- RhPdO$_{2}$ delafossite, uniaxial [11$\bar{2}$0] strain of -3%: HSE06 theoretical band gap 0.0 eV; vs measured: unstrained RhPdO2 (R-3m): band gap 0 eV (metallic, no gap)
- PbSiO3 (Pm-3m), -1.5% biaxial strain in the (001) plane: rMS-RPBEl theoretical band gap 1.7 eV
- ScBiSb$_{2}$Se$_{2}$Te$_{4}$ (Pm, #6), +1% (010) biaxial strain: GLLB-SC theoretical band gap 1.1 eV
- Ba$_{2}$SrSeO$_{6}$ (Fm$\bar{3}$m, #225): HSE06 theoretical band gap 4.5 eV
- W$_{4}$S$_{3}$Se$_{5}$ (P3m1, #156), -1.2% (0001) biaxial strain: GFN1-xTB (tight binding) (remark: doubtful: it relaxed to a cell whose proportions differ from the given one's by over 8%) theoretical band gap 0.5 eV
- Ta$_{4}$NiCo (I422, #97), uniaxial [001] strain of +0.5%: r2SCAN theoretical band gap 0.0 eV
- CoPtF$_{6}$ (R$\bar{3}$, #148), +1.6% (10$\bar{1}$0) biaxial strain: r²SCAN+rVV10 theoretical band gap 1.7 eV
- FrCdCl3 (Pm-3m), +2.25% shear strain between [110] and [001]: SG4 theoretical band gap 1.7 eV
- RhNi$_{2}$Ag$_{3}$ (P4/mmm, #123): TM theoretical band gap 0.0 eV
- PdAuNiSn$_{2}$ (P3m1, #156), -0.5% (10$\bar{1}$0) biaxial strain: optB88-vdW theoretical band gap 0.0 eV
- Al$_{4}$P$_{3}$As (P$\bar{4}$m2, #115), uniaxial [100] strain of +1.6%: HSE06 theoretical band gap 2.1 eV
- TiNb$_{5}$C$_{3}$ (R3, #146): r2SCAN theoretical band gap 0.0 eV
- V6C3N (R3), on the lattice of Ta6C3N: LDA theoretical band gap 0.0 eV
- cubic CsCdCl$_{3}$: HSE06 theoretical band gap 3.2 eV; vs measured: CsCdCl3 (P63/mmc): optical gap 4.75 eV (optical absorption)
- MgZn$_{5}$Te$_{6}$ (P3m1, #156): evGW@r²SCAN theoretical band gap 2.8 eV
- orthorhombic BaSi$_{2}$, -0.8% (010) biaxial strain: WC theoretical band gap 0.8 eV; vs measured: unstrained BaSi2 (orthorhombic, BaSi2 type, Pnma): band gap 1.3 eV (300 K, indirect; one of two listed values)